TM predicts that PbNi$_{2}$Dy (Fm$\bar{3}$m) has a magnetic moment per atom of 1.26 Bohr magnetons per atom.
r²SCAN gives IrCoAl<sub>2</sub> (P4/mmm, no. 123) (under biaxial strain of +1% in the (001) plane) a magnetic moment per atom of 0.10 Bohr magnetons per atom.
r²SCAN predicts that Fe<sub>3</sub>GeO<sub>4</sub> (I-42m, no. 121) (at p = 3 GPa) (remark: not the ground state) has a magnetic moment per atom of 1.50 Bohr magnetons per atom.
In experiments on NiTiO3 (R-3), the saturation moment per atom is 0.446 μB (in a saturating field, 1.5 K, pulsed-field magnetisation). GGA-PBEsol gives NiTiO3 (Pnma) a magnetic moment per atom of 0.40 Bohr magnetons per atom.
GGA-PBEsol gives Ti<sub>2</sub>TaV<sub>3</sub>C<sub>4</sub> (P-3m1, no. 164) (at p = 12 GPa) a magnetic moment per atom of 0.15 Bohr magnetons per atom.
r²SCAN predicts that Co<sub>5</sub>Ni<sub>4</sub> (I4/mmm, no. 139) (strained +1.5% in shear between [001] and [110]) has a magnetic moment per atom of 1.29 Bohr magnetons per atom.
r2SCAN+D3(BJ) predicts that vanadium(III) fluoride (C2/m, no. 12) has a magnetic moment per atom of 0.50 Bohr magnetons per atom.
MS-B86bl predicts that MnCo2Ga3 (P4/mmm) (on the lattice of MnCo2Al3) has a magnetic moment per atom of 0.41 Bohr magnetons per atom.
r²SCAN gives Ir<sub>2</sub>CoPt (P4mm, no. 99) (up-up-down-down magnetic structure) a magnetic moment per atom of 0.00 Bohr magnetons per atom.
LDA predicts that Cu<sub>3</sub>Sn<sub>4</sub>GeO<sub>8</sub> (Pm, no. 6) (at p = 3 GPa) has a magnetic moment per atom of 0.06 Bohr magnetons per atom.
r²SCAN gives Cr<sub>4</sub>AgZnS<sub>8</sub> (F-43m, no. 216) a magnetic moment per atom of 0.79 Bohr magnetons per atom.
GGA-PBEsol predicts that Mn<sub>3</sub>Cu (Pmmn, no. 59) (remark: doubtful) has a magnetic moment per atom of 0.22 Bohr magnetons per atom.
r2SCAN+rVV10 predicts that Sc<sub>2</sub>MnPt<sub>9</sub> (P4/mmm, no. 123) has a magnetic moment per atom of 0.40 Bohr magnetons per atom.
GGA-PBEsol gives TbHO2 (P21/m) a magnetic moment per atom of 1.50 Bohr magnetons per atom.
MS0 predicts that NbFeIrNi (Pmmm) (spins up-up-down) has a magnetic moment per atom of 0.13 Bohr magnetons per atom.
r2SCAN+rVV10 predicts that Mn<sub>2</sub>Co<sub>4</sub>AlGe (P4/mmm, no. 123) has a magnetic moment per atom of 1.14 Bohr magnetons per atom.